Calculated properties

[r²SCAN] Cr-Au-In compound CrAu6In (P4/mmm), FM: net moment = 0.5 μB per atom
[HISS] Ba-Ni-Cu compound BaNiCu2 (R-3m): density of states within about 0.2 eV of the Fermi level = 0.376 states/eV per atom, mean Fermi velocity = 6.500 10⁵ m/s
[vdW-DF2] BaCa3Mg4Bi4H4 (I4mm): mean electron mass = 0.33 electron masses
[HSE] Ba2Cu2Cd2Te5 (C2/m): energy of formation = -1.0 eV per atom
[PET-OMAD-S (machine-learned potential)] ScInSe2 (scandium indium selenide) (R3m): energy of formation = -1.2 eV per atom
[LAK] TiSnPtS6 (titanium tin platinum sulfide) (P3m1), with the lattice vectors of NbSnPtS6: calculated band gap = 0.6 eV
[OFR2] Ta-Ir compound TaIr (Pm-3m): volume = 16 Å³ per atom [lab value: TaIr (Pmma): volume = 15.47 Å³/atom (diffraction)]
[optB88-vdW] NiGe2 (nickel germanide) (Cmce), (010)-plane biaxial strain: -1%: density of states within about 0.4 eV of the Fermi level = 0.364 states/eV per atom
[r²SCAN] Ti-Ru-Fe-Al compound TiRuFeAl (F-43m): energy of formation = -0.6 eV per atom
[HSE] GaAlSTeSe (P1), P1 site ordering, fraction of unlike pairs = 71%: calculated band gap = 3.0 eV
[DFT-LDA] Sr3Li2Fe2O5Se2 (I4/mmm): net moment = 0.5 μB per atom
[GGA-PBEsol] B2 MgY (Pm-3m): density of states within about 0.2 eV of the Fermi level = 1.252 states/eV per atom, mean Fermi velocity = 2.891 10⁵ m/s
[r2SCAN-L] Ca3ZnO (calcium zinc oxide) (Pm-3m): density of states within about 0.2 eV of the Fermi level = 0.593 states/eV per atom
[rVV10] C3H6Cl6Si3 (P-1), under 1 GPa pressure: lowest optical phonon at the zone centre (negative if imaginary) = 50.54 cm⁻¹
[r2SCAN+D3(BJ)] WTiMo2S8 (Imm2), +1.6% uniaxial strain along [001]: volume = 18 Å³ per atom
[GGA-PBEsol] Hf3VCo4 (P4/mmm), -2% biaxial strain in the (001) plane: net moment = 0.3 μB per atom
[DFT-LDA] NbCo3Si2 (niobium cobalt silicide) (P4/mmm), with the lattice vectors of NbCo3Al2: calculated band gap = 0.0 eV
[r²SCAN] Ir-Rh-Sn compound IrRhSn4 (P4/mmm): energy of formation = -0.4 eV per atom
[r²SCAN] InAlSb2 (R3m), -1% biaxial strain in the (0001) plane (remark: doubtful): mean electron mass = 0.06 electron masses
[DFT-LDA] ZrMnGe (zirconium manganese germanide) (I4/mmm), +0.75% uniaxial deformation along [001] (remark: doubtful): energy relative to the unstrained cell = 0.487 meV/atom, uniaxial stress, positive in tension = 1.155 GPa
[MS1] MgHgSn2O6 (magnesium mercury tin oxide) (R3): energy of formation = -1.6 eV per atom
[HSE12s] Y6WO12 (yttrium tungsten oxide) (R-3): calculated smallest direct gap = 4.876 eV
[MACE-MPA-0 (machine-learned potential)] Mn-Co-Ni-Al compound MnCoNi2Al4 (P4/mmm): lowest optical phonon at the zone centre (negative if imaginary) = 117.4 cm⁻¹
[r²SCAN] cubic PbZrO3 (Pm-3m): onset of strong absorption (10 per μm) = 3.658 eV, reflectance at 589 nm = 20.01 %, refractive index at 589 nm = 2.619, extinction coefficient at 589 nm = 0.000, refractive index at 193 nm = 2.543, extinction coefficient at 193 nm = 1.954 [lab value: PbZrO3 (Pbam): refractive index = 2.18 (at 589 nm, middle principal value)]
[DFT-LDA] CSe2 (Cmce): volume = 25 Å³ per atom
[r²SCAN] monoclinic HfO2 (P21/c): calculated smallest direct gap = 4.665 eV [lab value: smallest direct gap = 5.61 eV (monoclinic, powder, 300 K, diffuse reflectance)]
[r2SCAN+D3(BJ)] C4H4GaI3N2 (P-1): volume = 19 Å³ per atom [lab value: volume = 19.56 Å³/atom (123 K, diffraction)]
[r²SCAN] Rb2SrSn2Se4 (rubidium strontium tin selenide) (C2/m): volume = 33 Å³ per atom
[r²SCAN] Rb2TeO2F4 (I4/m): shear modulus (Hill average) = 5.65 GPa, Young's modulus (Hill average) = 14.96 GPa, elastic constant C11 = 25.79 GPa, elastic constant C12 = 11.50 GPa, elastic constant C13 = 9.50 GPa
[r²SCAN] Pb3Be3S2Se4 (Cm): onset of strong absorption (10 per μm) = 2.430 eV, reflectance at 589 nm = 28.69 %, refractive index at 589 nm = 3.268, extinction coefficient at 589 nm = 0.340, refractive index at 193 nm = 1.805, extinction coefficient at 193 nm = 1.930
[rVV10] PtTaNbTe6 (Cm), -3% biaxial strain in the (001) plane: density of states within about 0.2 eV of the Fermi level = 0.220 states/eV per atom, energy relative to the unstrained cell = 12.72 meV/atom, mean in-plane stress, positive in tension = -2.586 GPa
[GGA-PBEsol] Zr2Fe2Ir4CoNi3Ga4 (Fmm2): calculated band gap = 0.0 eV